With mBEEF, we obtain for CGe2Si2Sn3 (Cm) (remark: doubtful: it includes the strain energy of another functional's geometry) a mixing energy relative to Ge3Sn3Si2 and C3Sn3Si2 in the Cm structure of 59.00 meV atom⁻¹.
Calculations on HfPtSi2 (Pmn21) with DFT (r2SCAN) yield a density of states within about 0.2 eV of the Fermi energy of 0.256 states/eV per atom.
Calculations on the (10-10) face of Hf5In (P-62m) (film 14.1 angstroms in thickness) with r²SCAN+D3(BJ) yield a density of states within about 0.2 eV of the Fermi energy of 0.941 states/eV per atom.
With PET-MAD-S 1.6 (machine-learned potential), we obtain for indium substituting for germanium (InGe) in Ge3P4 (P-43m) (1 out of 24) a substitution energy E_sub of -0.01 eV.
With r²SCAN+SOC, we obtain for a neutral germanium-on-rhodium antisite defect (GeRh) in BaCaGe2Rh2 (P4mm) (cell size N_atoms = 24) a density of states within about 0.4 eV of the Fermi energy of 0.557 states/eV per atom.
With rVV10, we obtain for Mo2STe3 (C2/m) a volume of 24.8 Å^3/atom.
With rMS-RPBEl, we obtain for a neutral scandium-on-yttrium antisite defect (ScY) (site 2 of 2) in AlN6Sc2Y3 (C2/m) (36 atoms per supercell, pure elements as reference) (remark: doubtful: it includes the strain energy of another functional's geometry) a ΔEf of -0.56 eV.
Calculations on Ru2B3 (P63/mmc) with vdW-DF3-opt1 yield a density of states within about 0.4 eV of the Fermi energy of 0.211 states/eV per atom.
Calculations on Ir5Ti (Cmmm) with DFT (r2SCAN) yield an a of 3.839 Å, a lattice parameter b of 11.61 Å, a c of 3.845 Å, a theoretical density of 19.56 g/cm³, a mean nearest-neighbor separation of 2.706 Å and a minimum interatomic distance of 2.704 Å.
Calculations on a neutral strontium vacancy (VSr) in HfO6SnSr2 (P21/c) (40 atoms per supercell, pure elements as reference) with MACE-MPA-0 (machine-learned potential) yield a ΔEf of 7.49 eV.
Calculations on a neutral Pt vacancy in RhCo5Pt2 (I4/mmm) (32-atom cell, from the pure elements) with DFT (PBEsol) yield a ΔEf of 2.56 eV.
With optB86b-vdW, we obtain for a sheet of Hf2ZrS3Se3 (P31m) (3 layers) an ionization potential (IP) of 5.95 eV.
With MS1, we obtain for a neutral Al vacancy (next to 1 P and 3 Sb) in InAl3P3Sb (R3m) (32-atom cell, from the pure elements) (remark: doubtful) a ΔEf of 2.50 eV.
With r²SCAN+D3(BJ), we obtain for NbS6Sn2 (C2/m) a calculated band-gap energy of 0.00 eV.
With DFT (r2SCAN), we obtain for the (110) face of AlMnPt2 (P4/mmm) (film 8.0 angstroms in thickness) (remark: not the ground state) a workfunction of 4.64 eV.
Calculations on the (110) face of GaO4V (Cmcm) (film 4.6 angstroms in thickness) with r²SCAN+rVV10 yield an E_vac − E_CBM of 6.11 eV.
Calculations on tin substituting for aluminum (SnAl) in Al3Ir2NiTi3 (P-62m) (1 out of 9) with DFT (PBEsol) yield a substitution energy E_sub of 0.45 eV.
With MEAM (force field), we obtain for Fe4Mn3 (R3m) (remark: not the ground state) a volume of 12.1 Å^3/atom.
With DFT (r2SCAN), we obtain for a neutral zirconium vacancy (VZr) (site 1 of 2) in OZr2 (P312) (cell size N_atoms = 36) a density of states within about 0.4 eV of the Fermi energy of 0.435 states/eV per atom.
With r²SCAN+rVV10, we obtain for a neutral barium vacancy (VBa) (14-fold site) in Ba5Bi2O2 (P4/mmm) (36 atoms per supercell, pure elements as reference) (remark: doubtful: it includes the strain energy of another functional's geometry) a ΔEf of 4.58 eV.
Calculations on a neutral indium vacancy (VIn) in Ga3InS4 (R3m) (cell size N_atoms = 32) with TASK (remark: doubtful: the moment doesn't fit the electron count, so bands are partly filled on this k-mesh) yield a total spin magnetic moment of the cell of 0.778 μB and a highest spin moment of any atom of 0.165 μB.
With PET-OMat-S (machine-learned potential), we obtain for the (100) face of Li2S4SiZn (I-4) (film 13.8 angstroms in thickness) an E_surf of 0.51 J/m².
Calculations on the (100) face of AlBaSi2Zn (I-4m2) (film 6.7 angstroms in thickness) with DFT (PBEsol) yield a workfunction of 3.49 eV.
Calculations on InSb-IV (Cmcm) with MACE-MPA-0 (machine-learned potential) (remark: doubtful: it relaxed to a cell whose proportions differ from the given one's by over 8%) yield a volume of 29.4 Å^3/atom. Experimentally, InSb (F-43m) has a volume of 33.98 Å³/atom (diffraction).